Computed values

When orthorhombic NbB₄ (Immm) is calculated with HSE06 hybrid DFT, the volume is 9.0 Å3/atom.

When monoclinic RbRh₃O₆ (C2/m) is calculated with GGA-PBEsol, the mean density of states in a window of roughly ±0.2 eV centred on E_F is 0.817 states/eV per atom.

We ran revTPSS on Ta3W2Mo3 (Pmmm) (+2% biaxial strain in the (001) plane) and found that its reflectance at 589 nm is 55.04 %, its refractive index n (λ = 193 nm) is 1.045 and its extinction coefficient at 193 nm is 3.074.

We ran DFT-LDA on trigonal PdTl₂F₆ (P3̄m1) and found that its hole effective mass (harmonic mean over directions) is 1.315 m_0, its VRH shear modulus G is 19.70 GPa, its VRH-averaged elastic modulus E is 52.58 GPa, its c11 is 82.83 GPa and its c12 is 44.97 GPa.

We ran PET-OMat-S (machine-learned potential) on tetragonal Sc₄CPb₂ (I4/mmm) and found that its lowest q = 0 optical phonon frequency ν_opt (minus sign if imaginary) is 69.11 cm⁻¹.

When rhombohedral GaBP₂ (R3m) is calculated with GGA-PBEsol, the E_form is -0.17 eV atom⁻¹.

We ran GGA-PBEsol on In5Ga3Te8 (P3m1) (remark: doubtful: the gap is so narrow that the bands may be inverted) and found that its hole effective mass (harmonic mean over directions) is 0.115 m_0.

We ran r2SCAN meta-GGA on orthorhombic ordered Ta₀.₅Nb₀.₅Mo (Pmmm) (under biaxial strain of -1% in the (010) plane) and found that its volume is 16.5 Å3/atom.

We ran GGA-PBEsol on rhombohedral Sc₈TiP₆ (R3̄) (at p = 1.5 GPa) and found that its computed E_g is 0.00 eV.

We ran r2SCAN meta-GGA on triclinic Zr₂Mo₃WO₁₆ (P1) (under biaxial strain of -0.5% in the (001) plane) and found that its ΔE vs. the undeformed cell is 0.542 meV atom⁻¹ and its avg. in-plane stress (+ = tension) is -1.022 GPa.

When trigonal CsKGe₂As₂ (P3m1) is calculated with PET-OMat-S (machine-learned potential), the volume is 30.3 Å3/atom.

When orthorhombic Mn₂CoSn₃ (Cmmm) is calculated with PET-OMat-S (machine-learned potential), the VRH shear modulus G is 54.28 GPa, the VRH-averaged elastic modulus E is 132.4 GPa, the VRH Poisson's ratio is 0.220, the longitudinal sound velocity v_l (polycrystalline) is 4.385 km/s, the polycrystalline transverse sound velocity is 2.628 km/s and the Θ_D (elastic) is 327.4 K.

We ran rVV10 on monoclinic InAlTeS₂ (Cm) and found that its a is 20.56 angstrom, its b-axis length is 3.971 angstrom, its lattice constant c is 6.538 angstrom, its crystal density is 4.163 g/cm³, its mean nearest-neighbour (NN) spacing is 2.422 angstrom and its conventional unit-cell parameter β is 94.69 deg.

We ran r2SCAN meta-GGA on monoclinic Ta₂IrAl₅ (C2/m) ([010] axis strained uniaxially by +3.6%) and found that its mean density of states in a window of roughly ±0.2 eV centred on E_F is 0.506 states/eV per atom, its ΔE vs. the undeformed cell is 13.24 meV atom⁻¹ and its uniaxial stress (tension positive) is 7.212 GPa.

When rhombohedral KInSe₂ (R3̄m) is calculated with SevenNet-l3i5 (machine-learned potential), the K_0 is 33 GPa.

When rhombohedral ordered GaAs₀.₅Sb₀.₅ (R3m) is calculated with r2SCAN meta-GGA, the a is 4.178 angstrom, the lattice constant c is 40.93 angstrom, the crystal density is 5.412 g/cm³ and the mean nearest-neighbour (NN) spacing is 2.519 angstrom.

When monoclinic ordered Hf₀.₆Zr₀.₄N (C2/m) (same cell size and shape as Hf₃Nb₂N₅) is calculated with r2SCAN meta-GGA, the mean density of states in a window of roughly ±0.2 eV centred on E_F is 0.293 states/eV per atom.

When CsRbCdFeH6 (P3m1) is calculated with GGA-PBEsol (remark: doubtful), the hole effective mass (harmonic mean over directions) is 6.575 m_0.

We ran DFT-LDA on trigonal BaMoSbO₆ (P3̄1c) and found that its computed E_g is 0.00 eV.

We ran HSE06+BSE on rhombohedral Mg₂HfGeO₆ (R3) ([0001] axis strained uniaxially by +1.2%) and found that its n_BSE(589 nm) is 2.006.

When rhombohedral ordered In₀.₅Ga₀.₅N (R3m) is calculated with GGA-PBEsol, the computed E_g is 0.19 eV. In experiments on In0.5Ga0.5N (alloy, wurtzite, P63mc), the band gap is 1.75 eV (film, 295 K, optical absorption).

We ran EAM (force field) on tetragonal ZrPd₄Au₄ (I4/mmm) and found that its K_0 is 151 GPa.

When Sr2CdSeO6 (Fm-3m) is calculated with BEEF-vdW, the longitudinal sound velocity v_l (polycrystalline) is 5.586 km/s, the polycrystalline transverse sound velocity is 2.940 km/s and the Θ_D (elastic) is 411.4 K.

When tetragonal Sc₂Sb₄O₈BrCl (I4/mmm) is calculated with r2SCAN meta-GGA, the volume is 15.0 Å3/atom.